* MgLi2O2 in P-3m1, No. 164: r²SCAN, of the electrons alone, at long wavelengths refractive index 1.696, birefringence 0.010
* Sn2Mg2Ba in P4/nmm, No. 129: r²SCAN, for the best-conducting or the mean polarisation energy of the lowest plasmon for the best-conducting or the mean polarisation 11.16 eV
* AgP2 in P21/c: r²SCAN electron effective mass 0.46 electron masses
* HgLiSbS3 in Cc, No. 9: r²SCAN+rVV10 lowest optical vibration 28 cm⁻¹, highest vibration at Γ, with the longitudinal shift 370 cm⁻¹, total width of the hyperbolic ranges 192 cm⁻¹
* SrGeO3 in Pm-3m, No. 221: r²SCAN computed band gap 0.95 eV; vs measured: band gap 2.7 eV (cubic perovskite)
* InCdPt4Y2 in P4/mmm, No. 123: r²SCAN density 12.79 g/cm³, cohesive energy 5.24 eV/atom, states at Fermi level 0.436 per eV per atom
* Pb2ScTaO6 in R3: HSE06 with spin-orbit coupling linear coefficient of the valence edge's spin splitting in HSE06 0.25 eV Å, overall share of the conduction edge's spins on one axis in HSE06 55 %, excess of the least direct gap over the band gap with spin-orbit coupling in HSE06 0.00 eV, overall share of the valence edge's spins on one axis in HSE06 49 %, valley splitting of the valence edge in HSE06 0.000 meV
* TcNbSb in F-43m, No. 216: r²SCAN volume 20.1 Å³ per atom
* Li2KAs in Fm-3m, No. 225, gap: HSE06, wavelength: 589, thickness: 500: PBE with independent particles and HSE06's gap electronic permittivity by independent particles 7.06
* coesite (SiO2) in C2/c, No. 15: HSE06 computed band gap 7.71 eV; vs measured: SiO2 (phase not stated): band gap 9.0 eV (indirect)
* Sr4Sb2O in I4mm: r²SCAN static dielectric constant 27.9
* CsIF in I4/mmm: r²SCAN+rVV10 volume 33.1 Å³ per atom
* MoO3·2H2O in P1, No. 1: at 0 K, r²SCAN+rVV10 largest clamped Pockels coefficient r 93.73 pm/V, largest clamped n³r 703.8 pm/V, clamped n³r over the permittivity along the field in the best direction 31.59 pm/V
* V2AlCoO8 in Cm, No. 8: r²SCAN volume 10.6 Å³ per atom
* Ruddlesden-Popper Sr2TiO4 in I4/mmm: HSE06 formation energy -3.16 eV per atom; vs measured: formation enthalpy -2287.4 kJ/mol (298 K)
* Cu4YLiTe4 in P2/m, No. 10: HSE06 computed band gap 0.97 eV